RuIr in P-6m2, #187 by r²SCAN => cell length a 2.722 Å, c-axis lattice parameter 4.316 Å, crystal density 17.58 g/cc, average nearest-neighbour interatomic distance 2.670 Å
SrCaSi in F-43m, #216 by r²SCAN => cell length a 7.408 Å, crystal density 2.545 g/cc, average nearest-neighbour interatomic distance 3.208 Å
Li2CaMgBr4Cl2 in P1, #1 by r²SCAN => cell length a 6.694 Å, lattice constant b 6.803 Å, c-axis lattice parameter 7.328 Å, crystal density 3.143 g/cc, average nearest-neighbour interatomic distance 2.555 Å, minimum first-shell coordination distance d_min of Ca 2.704 Å
Cu2Al2SeTe3 in C2, #5 by HSE06 => cell length a 13.13 Å, lattice constant b 5.969 Å, c-axis lattice parameter 5.960 Å, crystal density 5.103 g/cc, average nearest-neighbour interatomic distance 2.506 Å, lattice parameter β (conventional cell) 116.4 deg
Cd4Co in I4/m, +1.5% biaxial strain in the (001) plane by PBEsol => cell length a 7.864 Å, c-axis lattice parameter 2.968 Å, crystal density 9.202 g/cc, average nearest-neighbour interatomic distance 2.648 Å, minimum first-shell coordination distance d_min of Cd 2.648 Å, longest Cd–X distance (X = first-shell neighbor) 2.648 Å
Ba2RuInO6 in Fm-3m, #225, biaxial ε_∥ = +1%, (111) plane by HSE06 (remark: not the ground state) => cell length a 8.222 Å, crystal density 7.010 g/cc, average nearest-neighbour interatomic distance 2.158 Å, minimum first-shell coordination distance d_min of In 2.160 Å, longest In–X distance (X = first-shell neighbor) 2.160 Å, strain along the (111) plane normal -0.721 %
K2ThCu2S4 in C2/m, #12, biaxial ε_∥ = +0.5%, (100) plane by r²SCAN => cell length a 14.52 Å, lattice constant b 4.033 Å, c-axis lattice parameter 7.656 Å, crystal density 4.472 g/cc, average nearest-neighbour interatomic distance 2.593 Å, minimum first-shell coordination distance d_min of K 3.189 Å; vs expt.: K2ThCu2S4 (C2/m): a = 14.522, b = 4.026, c = 7.566 Å (on the paper's own axes)
Ca2V2O7 in P-1, #2, biaxial ε_∥ = -1%, (001) plane by r²SCAN => cell length a 6.595 Å, lattice constant b 6.874 Å, c-axis lattice parameter 7.034 Å, crystal density 3.424 g/cc, average nearest-neighbour interatomic distance 1.813 Å, minimum first-shell coordination distance d_min of O 1.650 Å; vs expt.: Ca2V2O7 (P-1): a = 6.667, b = 6.92, c = 7.016 Å (X-ray diffraction, on the paper's own axes)
MnFe3 in P6_3/mmc, #194 by r²SCAN => cell length a 5.303 Å, c-axis lattice parameter 4.283 Å, crystal density 7.084 g/cc, average nearest-neighbour interatomic distance 2.542 Å
Sc3YO in Pm-3m, #221, at 0.5 GPa by PBEsol => cell length a 4.561 Å, crystal density 4.198 g/cc, average nearest-neighbour interatomic distance 2.469 Å, average of the 2 shortest interatomic distances from the Sc site 2.280 Å
Tl3AsO4 in P6_3, #173 by PBEsol => cell length a 8.664 Å, c-axis lattice parameter 5.175 Å, crystal density 7.424 g/cc, average nearest-neighbour interatomic distance 2.011 Å; vs expt.: a = 8.526, c = 5.238 Å (single crystal, 298 K, single-crystal X-ray diffraction)
SrMoF6 in C2/m, #12, biaxial ε_∥ = -0.75%, (100) plane by PBEsol => cell length a 7.002 Å, lattice constant b 6.519 Å, c-axis lattice parameter 5.413 Å, crystal density 4.256 g/cc, average nearest-neighbour interatomic distance 2.011 Å, minimum first-shell coordination distance d_min of F 1.927 Å
PdTe2 in P-3m1, #164 by r²SCAN => cell length a 4.068 Å, c-axis lattice parameter 5.257 Å, crystal density 7.969 g/cc, average nearest-neighbour interatomic distance 2.719 Å, minimum first-shell coordination distance d_min of Te 2.719 Å, longest Te–X distance (X = first-shell neighbor) 2.719 Å; vs expt.: a = 4.037, c = 5.132 Å (merenskyite), density 8.29 g/cm³ (CdI2 type, polycrystal)
BaZrSb2O8 in P-3m1, #164 by r²SCAN => cell length a 5.816 Å, c-axis lattice parameter 7.377 Å, crystal density 4.611 g/cc, average nearest-neighbour interatomic distance 1.963 Å
BaSr2ZrAl2O9 in P-3m1, #164, biaxial ε_∥ = +1%, (0001) plane by r²SCAN => cell length a 5.631 Å, c-axis lattice parameter 6.807 Å, crystal density 5.346 g/cc, average nearest-neighbour interatomic distance 2.100 Å, minimum first-shell coordination distance d_min of Zr 2.082 Å, longest Zr–X distance (X = first-shell neighbor) 2.082 Å
Mg4NiRh in Cmmm, #65 by r²SCAN => cell length a 4.356 Å, lattice constant b 10.61 Å, c-axis lattice parameter 4.354 Å, crystal density 4.271 g/cc, average nearest-neighbour interatomic distance 2.642 Å, minimum first-shell coordination distance d_min of Rh 2.639 Å
delafossite CuAlO2 in R-3m, #166, -1% [0001] uniaxial strain by r²SCAN => cell length a 2.850 Å, c-axis lattice parameter 16.80 Å, crystal density 5.165 g/cc, average nearest-neighbour interatomic distance 1.862 Å, minimum first-shell coordination distance d_min of Cu 1.850 Å, longest Cu–X distance (X = first-shell neighbor) 1.850 Å; vs expt.: unstrained CuAlO2 (CsCl2I type, R-3m): a = 2.87, c = 16.98 Å; unstrained CuAlO2 (rhombohedral, R-3m): density 5.104 g/cm³ (X-ray)
KCaI2Br in P1, +2% biaxial strain in the (001) plane by r²SCAN => cell length a 8.039 Å, lattice constant b 8.162 Å, c-axis lattice parameter 8.760 Å, crystal density 3.187 g/cc, average nearest-neighbour interatomic distance 3.091 Å, minimum first-shell coordination distance d_min of Ca 2.934 Å
NiO2 in P63mc by HSE06+D3 => cell length a 2.761 Å, crystal density 4.996 g/cc, average nearest-neighbour interatomic distance 1.846 Å, minimum first-shell coordination distance d_min of Ni 1.846 Å, longest Ni–X distance (X = first-shell neighbor) 1.846 Å
Li2ZnBr4 in P-42m by r²SCAN => cell length a 5.875 Å, c-axis lattice parameter 5.529 Å, crystal density 3.471 g/cc, average nearest-neighbour interatomic distance 2.456 Å, average distance between Br and its 3 nearest neighbours 2.497 Å
Hf3N in P6322 by r²SCAN => cell length a 5.563 Å, c-axis lattice parameter 5.186 Å, crystal density 13.13 g/cc, average nearest-neighbour interatomic distance 2.234 Å, average distance between Hf and its 2 nearest neighbours 2.234 Å
SrTiO3 in P2_1/m, #11, -1.5% [001] uniaxial strain by r²SCAN => cell length a 5.821 Å, lattice constant b 3.885 Å, c-axis lattice parameter 7.719 Å, crystal density 3.759 g/cc, average nearest-neighbour interatomic distance 1.946 Å, minimum first-shell coordination distance d_min of Ti 1.755 Å; vs expt.: unstrained SrTiO3 (perovskite, cubic, Pm-3m): density 5.116 g/cm³ (298 K, X-ray)
SnGe6Si in I-4, #82, biaxial ε_∥ = +2%, (001) plane by r²SCAN => cell length a 5.869 Å, c-axis lattice parameter 11.33 Å, crystal density 4.958 g/cc, average nearest-neighbour interatomic distance 2.481 Å, minimum first-shell coordination distance d_min of Ge 2.448 Å, longest Ge–X distance (X = first-shell neighbor) 2.632 Å
BaHBrCl in Pm, #6, biaxial ε_∥ = +1%, (001) plane by r²SCAN => cell length a 5.383 Å, lattice constant b 5.432 Å, c-axis lattice parameter 7.520 Å, crystal density 3.832 g/cc, average nearest-neighbour interatomic distance 2.530 Å, minimum first-shell coordination distance d_min of Ba 3.258 Å